With r²SCAN, we obtain for potassium hexabromoselenate(IV) (Fm-3m) a density of 3.64 g/cm³, an energy above competing phases of 7 meV/atom and a cohesive energy of 2.36 eV/atom.
Calculations on FeNF₃ (I4₁md) with r²SCAN+U yield a volume of 14.1 Å³ per atom.
Calculations on BaLaCuGaO₅ (Fmm2) with r²SCAN yield a net moment of 0.00 μB per atom.
With PBE, we obtain for K2NiF4-type Sr₂HfO₄ an energy of formation of -3.13 eV per atom.
In the lab, GaTaO4 (P2/c) shows a band gap of 4.61 eV (powder, diffuse reflectance). With HSEsol, we obtain for GaTaO4 (Pca21) a calculated band gap of 4.44 eV.
Calculations on InSiI₅ (P2₁/m) with r²SCAN yield a volume of 44.2 Å³ per atom.
Calculations on Li₂EuSiO₄ (I-42m) with PBE yield a calculated least direct gap of 0.61 eV.
Calculations on HfZrFe4 (F-43m) with r²SCAN yield a density of 9.29 g/cm³, an energy above competing phases of 2 meV/atom, a cohesive energy of 5.34 eV/atom and a states at Fermi level of 0.55 per eV per atom.
With r²SCAN, we obtain for CaCu₂SiS₄ (Pmn2₁) a density of 3.38 g/cm³, an energy above competing phases of 41 meV/atom and a cohesive energy of 4.30 eV/atom.
Experimentally, NiB (CrB type, Cmcm) has a density of 7.13 g/cm³. Calculations on nickel monoboride (Pnma) with PBE yield a density of 7.12 g/cm³, an energy above competing phases of 7 meV/atom, a cohesive energy of 5.74 eV/atom and a states at Fermi level of 0.33 per eV per atom.
Calculations on MoIBr₃ (P2₁/m) with r²SCAN+rVV10 yield an energy of formation of -0.59 eV per atom.
In experiments on Ni3TeO6 (R3), the ordered moment is 2.03 μB (for Ni, neutron powder diffraction). Calculations on trinickel tellurate (P1) with r²SCAN+U (remark: the magnetic order is undecided) yield a largest atomic moment of 1.71 μB, a magnetisation of 0.00 T and a lead of parallel spins over the best other order of -7 meV per magnetic atom.